Computed values

PET-MAD-S 1.6 (machine-learned potential) run on δ′-niobium nitride, ε_[0001] = +1.6%, uniaxial finished: lowest zone-center optical phonon frequency (negative if imaginary) = 175.8 cm⁻¹
PBE run on Zn7Cu3 [C2], on the lattice of Au7Cu3 finished: avg. NN distance r_NN = 2.733 Å, average nearest-neighbor distance at the 12-coordinate Zn site = 2.881 Å
AM05 run on zinc blende iron mononitride, +1% (001) biaxial strain finished: DOS near E_F (about ±0.2 eV) = 0.688 states/eV per atom, avg. Fermi velocity v_F = 3.523 10⁵ m/s
rSCAN run on hexagonal diamond tin [P6_3/mmc, hexagonal] finished: mean atomic volume = 35.2 A^3/atom [experiment: Sn (I41/amd): volume = 27.05 Å³/atom (diffraction)]
PBE+D3(BJ) run on Mg10GeBi [C2, monoclinic], pressure: 3 GPa finished: DOS near E_F (about ±0.4 eV) = 0.430 states/eV per atom
PBE run on Mg3SeTe2 [P-3m1] finished: harmonic mean of the directional hole effective masses = 0.325 m₀
PBEsol run on Cr2AlNbSe6 [R3, rhombohedral] finished: net spin moment = 0.40 μ_B/atom
PBEsol run on beta-K2SO4-type barium orthosilicate finished: calculated bandgap energy = 4.89 eV
LDA run on CdHg [P-6m2, hexagonal] finished: DOS near E_F (about ±0.2 eV) = 0.280 states/eV per atom, avg. Fermi velocity v_F = 12.37 10⁵ m/s
PBEsol run on TiHfSi [P6_3/mmc, hexagonal], -1.2% (0001) biaxial strain finished: lowest zone-center optical phonon frequency (negative if imaginary) = 88.40 cm⁻¹
PBEsol run on MgCdZn2Te4 [Pm] (remark: doubtful) finished: average high-frequency dielectric constant = 8.211, orientationally averaged refractive index in the long-wavelength limit = 2.866
PBE run on Zr2GeSiO8 [I-4], +2.4% uniaxial strain along [110], other dimensions held finished: avg. NN distance r_NN = 1.810 Å, shortest O nearest-neighbour distance = 1.679 Å, maximum first-shell O–neighbour separation r_max = 1.802 Å
r²SCAN run on TaNbN2 [P-6m2], +2% uniaxial strain along [0001] finished: mean atomic volume = 11.1 A^3/atom
PBEsol run on iridium finished: DOS near E_F (about ±0.2 eV) = 0.895 states/eV per atom, avg. Fermi velocity v_F = 8.080 10⁵ m/s, isotropic shear modulus μ (Hill approximation) = 243.8 GPa, Hill-averaged Young's modulus = 604.5 GPa, elastic constant C11 = 642.8 GPa, elastic constant C12 = 259.9 GPa [experiment: shear modulus = 210 GPa (fcc, 293 K), Young's modulus = 530 GPa (fcc, 298 K, annealed), C11 = 580 GPa (single crystal, 300 K), C12 = 242 GPa (single crystal, 300 K)]
HSE06@PBE run on γ-silicon nitride, pressure: 1.5 GPa finished: calculated bandgap energy = 4.77 eV [experiment: Si3N4 (γ, spinel, Fd-3m) at ambient pressure: band gap = 5.05 eV]
PBEsol run on WMoTe4, 2D form, isotropic in-plane strain of +4% finished: avg. NN distance r_NN = 2.739 Å, height difference Δz between the highest and lowest atoms = 4.034 Å, shortest W nearest-neighbour distance = 2.693 Å, maximum first-shell W–neighbour separation r_max = 2.942 Å
PET-MAD-S 1.6 (machine-learned potential) run on TaSi7C8 [R3m] finished: formation energy = -0.26 eV/atom
GFN1-xTB (tight binding) run on In5GaN6 [Pmm2, orthorhombic] finished: mean atomic volume = 16.5 A^3/atom
LDA run on PbHgS2 [P3m1, trigonal] finished: formation energy = -0.27 eV/atom
r²SCAN run on Ca3AsBr3 [Pm-3m, cubic] finished: bulk modulus = 38 GPa
PBE run on Zr2PdPtGeSi [Pmm2] finished: ρ_calc = 8.349 g/cm³, avg. NN distance r_NN = 2.648 Å, a-axis length = 4.340 Å, length of lattice vector b = 4.355 Å, cell length c = 6.152 Å, average nearest-neighbor distance at the 4-coordinate Zr site = 2.663 Å
PBEsol run on SnPb3TeSe3 [Cm, monoclinic] finished: mean atomic volume = 30.4 A^3/atom
BLYP run on Sb2GaPAs2 [Immm, orthorhombic], pressure: 2 GPa finished: calculated bandgap energy = 0.00 eV
GFN1-xTB (tight binding) run on SiC [I-4m2] finished: DOS near E_F (about ±0.2 eV) = 0.319 states/eV per atom